Computed values

[MEAM (force field)] Rh (Fm-3m), -1% uniaxial strain along [110]: mean atomic volume = 14 Å³/atom [lab value: unstrained Rh (Fm-3m): volume 13.75 Å³/atom (diffraction)]
[PBEsol] TiWNi2Al4 (Pmm2): mean atomic volume = 14 Å³/atom
[MACE-MPA-0 (machine-learned potential)] K5AuAs2 (R-3m): mean atomic volume = 32 Å³/atom [lab value: K5AuAs2 (P63/mmc): volume 34.15 Å³/atom (diffraction)]
[rVV10] TiVMn2S8 (P1): mean atomic volume = 18 Å³/atom
[r2SCAN] CaMgSb (I4/mmm), -3% strain applied along the [001] axis: mean atomic volume = 26 Å³/atom
[r2SCAN] RuAl3 (P6_3/mmc): mean atomic volume = 15 Å³/atom
[MS-B86bl] VFe3 (Pm-3m) (remark: doubtful): mean atomic volume = 11 Å³/atom
[PET-MAD-S 1.6 (machine-learned potential)] LiBi (P6_3/mmc): mean atomic volume = 23 Å³/atom
[r2SCAN] Hf3PbO (Cmcm), -1% isotropic strain within the (010) plane: mean atomic volume = 18 Å³/atom
[rVV10] C28H18N2O2 (P2_1/c), at 4.5 GPa: mean atomic volume = 8 Å³/atom [lab value: C28H18N2O2 (P21/c) at ambient pressure: volume 9.75 Å³/atom (296 K, diffraction)]
[PET-OMat-S (machine-learned potential)] PdPbS (Pca2_1): mean atomic volume = 21 Å³/atom
[PBEsol] CoPt3Ni2Si3 (Imm2), +1% uniaxial strain along [001]: mean atomic volume = 13 Å³/atom